rigid-ion Morse (force field) predicts that O6Si2Sn (C222, orthorhombic) (under uniaxial strain of +2% in the [010] direction) has a mean atomic volume of 16.9 Å³ per atom.
DFT (PBE) gives CsYZr2O6 (P4/mmm) (on the lattice of CsYTi2O6) a calculated lowest direct bandgap of 2.620 eV.
HSE06@PBE gives Al2GaInN4 (I-4, tetragonal) (at 5 GPa) a calculated lowest direct bandgap of 3.479 eV.
Experiment gives unstrained AgBiSe2 (R-3m) a volume of 24.77 Å³/atom (diffraction). MACE-MPA-0 (machine-learned potential) gives rhombohedral AgBiSe2 (R-3m, rhombohedral) (under uniaxial strain of +1.5% in the [0001] direction) a mean atomic volume of 25.5 Å³ per atom.
BLYP gives a sheet of Sb2S3 (+0.8% uniaxial strain along a shortest lattice vector) a calculated E_gap of 0.77 eV.
DFT (PBE) gives HfO4Si (C2, monoclinic) a mean distance d_avg of the 4 nearest atoms from the Hf site of 1.948 Å.
MACE-MPA-0 (machine-learned potential) gives Mn2FeSb (F-43m) a vL (polycrystal) of 4.743 km s⁻¹, a polycrystalline transverse sound velocity of 2.559 km s⁻¹ and a Debye temperature derived from elastic moduli of 356.5 K.
DFT (PBEsol) gives CoFe (Cmmm, orthorhombic) (under uniaxial strain of +1.5% in the [100] direction) a distance from Fe to its farthest first-shell neighbor of 2.441 Å and a mean transverse strain ε_trans of -0.564 %.
DFT (PBEsol) gives a 2D sheet of S2Ta (biaxially strained in plane by -1.5%) a calculated E_gap of 0.00 eV.
MACE-MPA-0 (machine-learned potential) gives AlIn2N5Sc2 (R3m, rhombohedral) a mean atomic volume of 11.5 Å³ per atom.
PW91 predicts that AlCsOS (Pmm2, orthorhombic) (remark: doubtful: it includes the strain energy of another functional's geometry) has a ΔEf of -1.59 eV/atom.
PBE+U gives CoF6LiPt (Cc, monoclinic) a magnetic moment of 0.00 μB/atom.
DFT (PBE) predicts that Al2In2OS5 (C2, monoclinic) has a me* of 0.15 m₀.
SevenNet-l3i5 (machine-learned potential) predicts that Ta3AlC (Pm-3m) has a mean atomic volume of 15.5 Å³ per atom.
DFT (PBEsol) gives GeO6Si2 (C222, orthorhombic) (+2% strain along [100], no Poisson relaxation) a calculated E_gap of 4.11 eV.
DFT-LDA gives Al3GaN4 (P-43m, cubic) a static relative permittivity of 8.6.
DFT (r2SCAN) gives Mg3MnZn2O6 (P3m1) (P3m1 order with 12% unlike pairs) a calculated E_gap of 0.00 eV.
PET-MAD-S 1.6 (machine-learned potential) gives HfN7V2Zr4 (Cm, monoclinic) a mean atomic volume of 11.2 Å³ per atom.
DFT (PBEsol) predicts that C7NbTa6 (R-3m, rhombohedral) (+2% (0001) biaxial strain) has a density of states within about 0.4 eV of the Fermi energy of 0.323 states/eV per atom, a ΔE vs. the undeformed cell of 16.97 meV per atom and a mean in-plane stress σ∥ (positive = tensile) of 12.07 GPa.
DFT (PBE) predicts that CoNiSi6W (P3m1, trigonal) (at 2.5 GPa) has a density of states within about 0.2 eV of the Fermi energy of 0.275 states/eV per atom.
PET-OMat-S (machine-learned potential) predicts that NiRhSiZn (F-43m, cubic) (at 6 GPa) has a softest optical mode frequency at q = 0 (negative if unstable) of 155.8 cm⁻¹.
PET-OMAD-S (machine-learned potential) predicts that As2In3P (Imm2, orthorhombic) has a polycrystalline shear modulus in the Voigt-Reuss-Hill approximation of 27.09 GPa, a Young's modulus (Voigt–Reuss–Hill average) of 70.04 GPa, a polycrystalline Poisson's ratio ν (Hill average) of 0.292, an estimated Vickers hardness (empirical correlation) of 4.091 GPa, a vL (polycrystal) of 4.162 km s⁻¹ and a polycrystalline transverse sound velocity of 2.254 km s⁻¹.
PET-MAD-S 1.6+D3(BJ) (machine-learned potential) gives GaAlN2 (P3m1) (+0.8% biaxial strain in the (0001) plane) a ΔE vs. the undeformed cell of 1.888 meV per atom and a mean in-plane stress σ∥ (positive = tensile) of 3.450 GPa.
Stillinger-Weber (force field) predicts that HgSSeZn (R3m, rhombohedral) has a softest optical mode frequency at q = 0 (negative if unstable) of 74.98 cm⁻¹.